First-principles data

- L11 NiCu (10-10) surface, 5.8 Å film: GGA-PBE (remark: doubtful) spin polarization around the Fermi energy -61.52 %
- Mo1 S1 Te3 W1 (P3m1), neutral Mo vacancy, 24-atom cell: GGA-PBE theoretical occupied-unoccupied gap 0.000 eV
- Ga1 In3 P4 (P-43m): GW (G0W0@PBE) theoretical VBM–CBM gap 1.09 eV; vs experiment: In0.75Ga0.25P (P63mc): band gap = 1.6 eV (nanostructure, 10 K, photoluminescence assigned to band-to-band emission)
- PdPtSbI (P3m1), (11-20) surface, 8.5 Å film: r²SCAN+SOC (remark: doubtful: it includes the strain energy of another functional's geometry) γ<sub>surf</sub> 0.38 J m⁻²
- sudburyite (palladium monoantimonide), (11-20)-oriented surface, 8.2 Å film: GGA-PBEsol γ<sub>surf</sub> 0.91 J m⁻²
- ZrO2 (Pnma), (001) surface, 19.4 Å film: GGA-PBEsol average nearest-neighbor distance ⟨d<sub>NN</sub>⟩ 1.991 Å, separation of the film's two opposite outermost atomic planes 17.84 Å, minimum distance between any two atoms 1.938 Å
- Hf3 O8 Ti1 (Fmm2), Ta at the Hf position (8-fold site), 1 in 6: GGA-PBE largest on-site spin moment 0.327 μ_B
- Au2 Li1 Mg3 (P-3m1): MACE-MPA-0 (machine-learned potential) bulk modulus 57 GPa
- In2PSb (P3m1), (11-20) surface, 4.4 Å film: HSE06 hybrid DFT theoretical VBM–CBM gap 2.27 eV
- Lu1 O6 Sc1 Y2 (Cm): GGA-PBEsol volume per atom 13.9 Å³ per atom
- Cl6 Cs1 In1 Li1 Rb1 (F-43m): GGA-PBEsol Hill-averaged shear modulus G<sub>H</sub> 13.30 GPa, Young's modulus (Voigt–Reuss–Hill average) 33.77 GPa, highest Γ-point phonon frequency of the simulation cell 284.1 cm-1, polycrystalline Poisson's ratio ν (Hill average) 0.269, v<sub>L</sub> (polycrystal) 3.468 km/s, S-wave velocity of the polycrystalline material 1.949 km/s
- Au2AlSn (P-6m2), (11-20) surface, 4.1 Å film: GGA-PBEsol average nearest-neighbor distance ⟨d<sub>NN</sub>⟩ 2.594 Å, separation of the film's two opposite outermost atomic planes 3.666 Å, minimum distance between any two atoms 2.497 Å
- Al3 As1 In1 Sb3 (R3m), Hg at the In position, 1 in 4: r2SCAN meta-GGA unit-cell parameter a 4.323 Å, cell length c 43.00 Å, avg. dopant–NN distance (4 neighbors) 2.758 Å, ΔV<sub>atom</sub>/V<sub>atom</sub> -0.537 %
- YMnSi (P4/nmm), (100) surface, 3.9 Å film: GGA-PBEsol average nearest-neighbor distance ⟨d<sub>NN</sub>⟩ 2.502 Å, separation of the film's two opposite outermost atomic planes 2.037 Å, minimum distance between any two atoms 2.364 Å
- Fe1 S1 Te1 (100) surface (Pmn2<sub>1</sub>), 7.2 Å film: GGA-PBE (remark: doubtful) theoretical VBM–CBM gap 0.00 eV
- orthorhombic BaCl2 (Pnma): PET-OMAD-S (machine-learned potential) volume per atom 28.4 Å³ per atom; vs experiment: volume = 29.24 Å³/atom (diffraction)